{"compound": "GaN, layered hexagonal, buckling suppressed by constraint, Y dopant on 33.3% of cation sites", "system": "epitaxially strained to the (0001) plane of the wurtzite phase at +2% biaxial strain, single Ga32Y16N48 SQS", "method": "r²SCAN", "remark": "not checked against measurements", "lattice constant a [Å]": 3.473, "lattice constant c [Å]": 5.009}
{"compound": "Al0.67Sc0.33N, layered hexagonal, buckling suppressed by constraint, Y dopant on 8.33% of cation sites", "system": "epitaxially strained to the (0001) plane of the wurtzite phase at 0% biaxial strain, single Al28Sc16Y4N48 SQS", "method": "DFT-LDA", "remark": "not checked against measurements", "lattice constant a [Å]": 3.310, "lattice constant c [Å]": 4.485}
{"compound": "Al0.67Sc0.33N, layered hexagonal, buckling suppressed by constraint, Y dopant on 8.33% of cation sites", "system": "cell and ions relaxed to zero stress, single Al28Sc16Y4N48 SQS cell", "method": "r²SCAN", "remark": "not checked against measurements", "lattice constant a [Å]": 3.492, "lattice constant c [Å]": 4.384}
{"compound": "wurtzite AlN with an In cation site fraction of 25% and every dopant column along c fully occupied", "system": "unstrained Al36In12N48 supercell", "method": "r²SCAN", "remark": "not checked against measurements", "lattice constant a [Å]": 3.214, "lattice constant c [Å]": 5.162}
{"compound": "In-doped zinc-blende AlN (4.17% of cations replaced)", "system": "cell and ions relaxed to zero stress, single Al46In2N48 SQS cell", "method": "r²SCAN+rVV10", "remark": "not checked against measurements", "lattice constant a [Å]": 4.390}
{"compound": "TiO2 in the rutile structure", "system": "(110) film clamped to the lattice of RuO2, space group Cmm2, the ideal rutile cell's axes a ≤ b", "method": "r²SCAN+rVV10", "remark": "not checked against measurements", "lattice constant a [Å]": 4.498, "lattice constant b [Å]": 4.498, "lattice constant c [Å]": 3.106, "volume per formula unit [Å³]": 31.42, "largest deviation of a cell angle from 90° [degrees]": 0.8}
{"compound": "polar orthorhombic (Pca21) HfO2 with Y on 12.5% of the cation sites, Ce on 6.25% of the cation sites and compensating vacancies on 3.12% of the O sites", "system": "stress-free, one quasi-random Hf26Y4Ce2O62 cell", "method": "r²SCAN", "remark": "the polar phase is strongly distorted", "lattice constant a [Å]": 5.243, "lattice constant b [Å]": 5.120, "lattice constant c [Å]": 5.134}
{"compound": "pyrite-type platinum diantimonide", "space_group": "Pa-3", "method": "r²SCAN", "lattice constant a [Å]": 6.504, "experiment": "a = 6.44 Å"}